Computed values

Within PBEsol, Ga5As2Sb3 (R3m) is found to have a density of states N(E) averaged over approximately EF ± 0.4 eV of 0.055 states/eV per atom.
Nb replacing Sn (site 2 of 2) in Sn2GeSiO8 (Cmm2, orthorhombic) (1-in-8 replacement) was studied in r2SCAN, where its calculated largest eigenvalue gap in the neighborhood of the Fermi level equals 1.906 eV and its calculated energy gap between occupied and unoccupied states equals 0.541 eV.
Within PET-OMat-S (machine-learned potential), the (11-20) face of KMgAs (P63mc, hexagonal) (6.7 Å slab) is found to have a surface energy of 0.38 J/m².
The (11-20) face of CuPt-ordered InAs0.5Sb0.5 (R3m, rhombohedral) (8.9 Å slab) was studied in PBE (remark: doubtful: it includes the strain energy of another functional's geometry), where its surface energy equals 0.37 J/m².
A neutral Mo-on-S antisite (next to 2 Mo and 1 W) in a sheet of W2MoS6 (supercell size: 27 atoms) was studied in PBE (remark: doubtful), where its E_vac − E_CBM equals 4.82 eV.
Within PBEsol, Hf2MoWFe8 (P3m1, trigonal) (remark: doubtful) is found to have a net magnetic moment μ of 0.18 μB per atom.
SnTe2 (tin ditelluride) (Pa-3, cubic) was studied in PBEsol, where its a-axis length equals 7.459 angstrom.
HfZr3N4 (Pm-3m) was studied in SevenNet-l3i5 (machine-learned potential), where its compression modulus equals 248 GPa.
Within PBE, the (10-10) surface of HfZrC2 (R-3m) (5.7 Å film) is found to have an electron work function of 3.95 eV.
A neutral H interstitial in SnGe2 (P3m1) (24-atom cell) was studied in r2SCAN (remark: doubtful), where its density of states N(E) averaged over approximately EF ± 0.4 eV equals 0.130 states/eV per atom.
Within r2SCAN, hcp nickel (P63/mmc, hexagonal) is found to have a density of states N(E) averaged over approximately EF ± 0.2 eV of 1.635 states/eV per atom, a spin polarisation near the Fermi level of -82.43 % and a highest spin moment of any atom of 0.737 μB. In the lab, Ni (Fm-3m) shows an ordered moment of 0.62 μB (for Ni, neutron scattering).
Within vdW-DF2, a neutral missing Nb atom in sulvanite copper niobium sulfide (supercell size: 32 atoms) is found to have a net spin magnetisation per cell of 1 μB and a highest spin moment of any atom of 0.186 μB.
A 2D sheet of WMoSTe3 (Pmc21, orthorhombic) (1L) was studied in PBE0@PBE, where its calculated smallest valence-to-conduction band gap at the same k-point equals 2.320 eV.
Within EAM (force field), the (110) face of gamma titanium aluminide (17.9 Å slab) is found to have a surface energy of 1.18 J/m².
MnNiSeTe (P3m1, trigonal) was studied in PET-OMat-S (machine-learned potential), where its elastic stiffness constant C44 equals 19.47 GPa.
Within rev-vdW-DF2, a 2D sheet of GeSb2SeTe3 (R3m, rhombohedral) (1L) (remark: doubtful) is found to have an ionisation energy of 4.73 eV.